According to hybrid DFT (HSE06), LiVF6 (space group #148) has a computed smallest direct band-gap energy Eg,dir of 5.14 eV.
At the r2SCANh level, rock-salt MnO (space group Fm-3m) shows a computed smallest direct band-gap energy Eg,dir of 3.37 eV and a mass density of 5.47 g/cm3. In experiments on MnO (Fm-3m), the density is 5.37 g/cm³ (manganosite, cubic).
According to r2SCAN+rVV10, Ca2O(OH)2 (space group #166) has a computed smallest direct band-gap energy Eg,dir of 4.82 eV.
At the r2SCAN+D4 level, 2H-CdI2 (space group #164) shows a computed smallest direct band-gap energy Eg,dir of 3.12 eV. As measured, CdI2 (P63mc) has a smallest direct gap of 3.8 eV (at an unstated temperature, by optical reflectivity, on a single crystal).
According to hybrid DFT (HSE06), InNbO4 (space group #13) has a computed smallest direct band-gap energy Eg,dir of 4.96 eV.
According to hybrid DFT (HSE06), PbMg(BO3)2 (space group R-3) has a computed smallest direct band-gap energy Eg,dir of 3.92 eV.
At the hybrid DFT (HSE06) level, BiSCl (space group #11) shows a computed smallest direct band-gap energy Eg,dir of 2.34 eV. Experimentally, BiSCl (Pnma) has a band gap of 1.89 eV (experimental value quoted from Springer Materials).
According to hybrid DFT (HSE06), BaAgSb (space group #194) has a computed smallest direct band-gap energy Eg,dir of 1.09 eV.
According to hybrid DFT (HSE06), LiWSbO6 (space group P312) has a computed smallest direct band-gap energy Eg,dir of 3.93 eV.
At the hybrid DFT (HSE06) level, BaAlSiH (space group #156) shows a computed smallest direct band-gap energy Eg,dir of 1.64 eV.
At the DFT (r2SCAN) level, Na3CaTaO5 (space group P-1) shows a computed smallest direct band-gap energy Eg,dir of 4.93 eV.
At the DFT (r2SCAN) level, GdAl3(BO3)4 (space group R32) shows a computed smallest direct band-gap energy Eg,dir of 4.50 eV. In experiments on it, the optical gap is 7.08 eV (UV transmission cut-off edge).
According to hybrid DFT (HSE06), NaBiS2 (space group R-3m) has a computed smallest direct band-gap energy Eg,dir of 2.25 eV. In experiments on NaBiS2 (alloy, Fm-3m), the band gap is 1.4 eV (nanostructure, optical absorption).
At the DFT (r2SCAN) level, α-LiAlO2 (space group R-3m) shows a computed smallest direct band-gap energy Eg,dir of 7.60 eV.
According to hybrid DFT (HSE06), PbBrCl (space group #62) has a computed smallest direct band-gap energy Eg,dir of 4.55 eV.
According to hybrid DFT (HSE06), Ba2ZnP2 (space group #72) has a computed smallest direct band-gap energy Eg,dir of 1.39 eV.
According to r2SCAN+rVV10, HoInCl6 (space group #148) (remark: 4f levels left out) has a computed smallest direct band-gap energy Eg,dir of 3.91 eV.
At the hybrid DFT (HSE06) level, AlHF2 (space group #2) shows a computed smallest direct band-gap energy Eg,dir of 6.31 eV.
At the hybrid DFT (HSE06) level, HgCr2O7 (space group #5) shows a computed smallest direct band-gap energy Eg,dir of 3.27 eV.
According to hybrid DFT (HSE06), K2BaO2 (space group #164) has a computed smallest direct band-gap energy Eg,dir of 4.17 eV.
At the DFT (r2SCAN) level, KVTeO5 (space group P21/c) shows a computed smallest direct band-gap energy Eg,dir of 3.55 eV.
At the DFT (r2SCAN) level, wurtz-stannite Ag2CdSnS4 shows a computed smallest direct band-gap energy Eg,dir of 0.74 eV.
At the hybrid DFT (HSE06) level, Rb2PtAs2 (space group #63) shows a computed smallest direct band-gap energy Eg,dir of 1.29 eV.
According to DFT (r2SCAN), YOF (space group #70) has a computed smallest direct band-gap energy Eg,dir of 5.61 eV. Experimentally, YOF (R-3m) has a band gap of 7.2 eV (powder).
At the hybrid DFT (HSE06) level, Si2ON2 (space group Cmc21) shows a computed smallest direct band-gap energy Eg,dir of 6.58 eV, a mass density of 2.80 g/cm3 and an energy above the convex hull of competing phases of -28 meV atom⁻¹. As measured, Si2ON2 (Cmc21) has a density of 2.84 g/cm³ (sinoite, calculated from X-ray cell).
According to hybrid DFT (HSE06), Li8(O2)(PO4)2 (space group #12) has a computed smallest direct band-gap energy Eg,dir of 5.96 eV.
At the hybrid DFT (HSE06) level, TlCaI3 (space group #63) shows a computed smallest direct band-gap energy Eg,dir of 4.23 eV.
According to hybrid DFT (HSE06), GeS (space group #29) has a computed smallest direct band-gap energy Eg,dir of 1.27 eV. Experimentally, GeS (Pnma) has a smallest direct gap of 1.59 eV (single crystal, 295 K, photoreflectance).
According to r2SCAN+rVV10, K2PtF6 (space group P-3m1) has a computed smallest direct band-gap energy Eg,dir of 3.17 eV.
According to hybrid DFT (HSE06), Tl3SbO3 (space group #14) has a computed smallest direct band-gap energy Eg,dir of 1.32 eV.
At the hybrid DFT (HSE06) level, RbGeBr3 (space group #9) shows a computed smallest direct band-gap energy Eg,dir of 2.01 eV.
According to hybrid DFT (HSE06), CdCl2-type MgCl2 has a computed smallest direct band-gap energy Eg,dir of 6.97 eV. When it is measured, the band gap is 7.5 eV (estimated from Cl K X-ray emission and absorption spectra).